DFT results

Q: What does band alignment in G0W0 (on r2SCAN's bands) give for the (001) SbOBr surface (P4/nmm, No. 129)?
A: The ionisation energy by G0W0 is 7.71 eV and the electron affinity by G0W0 at the most stable face is 5.04 eV.

Task: estimate the DFT-PBEsol result for the point defect H_i in ScPt2Si2 (C2/m, No. 12).
Answer: binding energy of one added H atom -0.35 eV, volume that one added H atom takes up 0.8 Å³ and change of the cell's net moment with one H atom added 0.00 μB

Task: estimate the r2SCAN+rVV10 result for BaTh4Pt5 (Cmcm, No. 63).
Answer: volume 25.2 Å³ per atom

Q: What does DFT (r2SCAN) give for Be2AlCN (P63/mmc)?
A: The volume is 8.1 Å³ per atom.

Q: What does r2SCAN+rVV10 give for VO(PO4) (P4/n)?
A: The volume is 10.9 Å³ per atom.
As measured, VO(PO4) (Pnma) has a volume of 11.87 Å³/atom (diffraction).

Q: What does hybrid DFT (HSE06) give for Sr3SiO5 (I4/mcm, No. 140)?
A: The calculated band gap is 5.56 eV.

Q: What does r2SCAN+rVV10 give for 1T-SiTe2?
A: The volume is 27.9 Å³ per atom.

Q: What does DFT (r2SCAN) give for the point defect H_i in Fe2VAl (Fm-3m, No. 225)?
A: The binding energy of one added H atom is -0.81 eV, the volume that one added H atom takes up is 4.3 Å³ and the change of the cell's net moment with one H atom added is 0.20 μB.

Task: estimate the DFT-PBE result for Ni3CuAl4 (Im-3m).
Answer: magnetic moment 0.00 μB per atom

Q: What does r2SCAN+rVV10 give for wurtzite ZnO (P63mc)?
A: The formation energy is -1.67 eV per atom.
Measurements on it find a formation enthalpy of -83.2 kcal/mol (wurtzite).

Task: estimate the DFT-PBE result for the H2N–Si–CH2–Si(O)(O)–Br surface dimer under +1.5% strain.
Answer: strain and crowding energy 1.04 eV per dimer and ionisation energy 4.63 eV

Q: What does r2SCAN+rVV10 give for MgRh3H4 (Pm-3m)?
A: The magnetic moment is 0.00 μB per atom.

Q: What does DFT (r2SCAN) give for ScNi4Zn2 (P42/mnm, No. 136)?
A: The volume is 13.0 Å³ per atom.

Q: What does DFT (r2SCAN) give for the (001) surface of Ga5Te8 (P-42m)?
A: The work function is 5.17 eV.

Task: estimate the DFT (r2SCAN) result for CoAcO3 (Pm-3m, No. 221).
Answer: shear modulus 106 GPa and Young's modulus 264 GPa

Task: estimate the DFT-PBEsol result for CaAl2O4 (P21/m, No. 11) (compare: structure).
Answer: volume in PBEsol 10.76 Å³ per atom and formation energy in PBEsol -3.117 eV per atom
When CaAl2O4 (P21/c) is measured, the volume is 12.73 Å³/atom (diffraction) and the formation enthalpy is -2326.3 kJ/mol (298.15 K).